First-principles data

According to DD-r2SCANH with spin-orbit coupling, Ba2Be2HfO6 (R-3m) has a theoretical band-gap energy of 7.65 eV.
According to HSE06, NaAuSe (I4/m) has a theoretical band-gap energy of 2.38 eV.
At the r2SCAN level, LiBa (Pm-3m) shows a theoretical band-gap energy of 0.00 eV.
At the HSE06 level, Cu6I5Cl (P3m1) shows a theoretical band-gap energy of 2.41 eV.
According to HSE06, PdSeS (Pca2_1) has a theoretical band-gap energy of 0.81 eV. In the lab, PdSeS (alloy, Pbca) shows a band gap of 0.65 eV.
According to HSE06, β-quartz-type beryllium fluoride has a theoretical band-gap energy of 10.43 eV.
According to DD-RSH-CAM, LiH (lithium hydride) (Fm-3m) has a theoretical band-gap energy of 5.09 eV.
At the HSE06 level, LiAsTeS (C2) shows a theoretical band-gap energy of 0.61 eV.